DFT results

| formula | space group | system | method | remark | result | expt. |
|---|---|---|---|---|---|---|
| HfZr7 | Immm | - | r2SCAN | - | bulk modulus 96 GPa | - |
| Cu₂AlBS₄ | I-4 | - | AMSET without the carriers' screening of phonons (r2SCAN's bands fitted to HSE06's, with spin-orbit coupling) | - | mobility of electrons at 900 K by AMSET 38 cm²/(V s); peak power factor with electrons at 900 K by AMSET 23.2 μW/(cm K²); Seebeck coefficient with 10¹⁹ electrons per cm³ at 900 K by AMSET -374 μV/K; peak figure of merit with electrons at 900 K for an assumed lattice 0.80; mobility of electrons at 900 K by AMSET along the second-best axis 41 cm²/(V s); rate at which polar phonons scatter electrons in the pure crystal at 900 K 86.9 per ps | - |
| Mg₃SeS₂ | Cc | - | strained cells' stresses (r2SCAN) | - | longitudinal modulus, as AMSET was given it 84 GPa | - |
| KLaSi(CN2)4 | P21212 | - | r2SCAN | - | electronic permittivity by r2SCAN 3.08 | - |
| Bi2Ti4O11 | C2/m | - | HSE06, of the electrons alone, at long wavelengths | - | birefringence 0.166; refractive index 2.356 | - |
| Y3GaS6 | Cmc21 | - | Boltzmann equation in r2SCAN | - | share of the lattice thermal conductivity that is tunnelling between modes at 300 K by the Boltzmann equation in r2SCAN 7.00 %; ratio of the best direction's lattice thermal conductivity to the worst's at 300 K by the Boltzmann equation in r2SCAN 1.48; lattice thermal conductivity in its worst direction at 300 K by the Boltzmann equation in r2SCAN 2.72 W/(m K); mean width of the phonons, as a share of their frequency, at 300 K by the Boltzmann equation in r2SCAN 1.50 %; mean lattice thermal conductivity at 300 K by the Boltzmann equation in r2SCAN 3.49 W/(m K) | - |
| La₃Au₃Bi₄ | I-43d | - | HSE06 | - | calculated band gap 0.7 eV | - |
| Fe5Si3 | P63/mcm | - | r2SCAN | - | density 6.61 g/cm³; energy above competing phases 6 meV/atom; cohesive energy 4.91 eV/atom; states at Fermi level 0.55 per eV per atom | density = 6.55 g/cm³ (hexagonal) |
| Y₅AuTe₄ | I4/m | - | HSE06 | - | net moment 0.0 μB/atom | - |
| Mg3V2O8 | Cmce | - | r2SCAN0 | without LO-TO splitting | top optical phonon 971 cm-1 | - |
| AgZn₂InSe₄ | I-42m | - | r2SCAN | - | electronic permittivity by r2SCAN 7.29 | - |
| SrGa4O7 | C2/c | - | r2SCAN+rVV10 | - | volume 14 Å³/atom | volume = 14.11 Å³/atom (diffraction) |
| Fe₃Al₂Si₄ | Cmcm | - | r2SCAN | - | density 5.06 g/cm³; energy above competing phases 26 meV/atom; cohesive energy 4.68 eV/atom; states at Fermi level 0.17 per eV per atom | - |
| K2V3O8 | P4bm | gap: own, wavelength: 589, thickness: 100 | r2SCAN+U with independent particles and r2SCAN+U's gap | - | absorption coefficient at 589 nm 4.66 per μm; limiting solar efficiency of a film 100 nm thick 14.4 %; electronic permittivity by independent particles 4.08 | - |
| NaCrGe₂O₆ pyroxene (22-1) | - | - | r2SCAN+U | perhaps lowered by a distortion | surface energy 1.2 J/m2 | - |
| Pd4Cu3Al2 | P-3m1 | - | r2SCAN | - | net moment 0.0 μB/atom | - |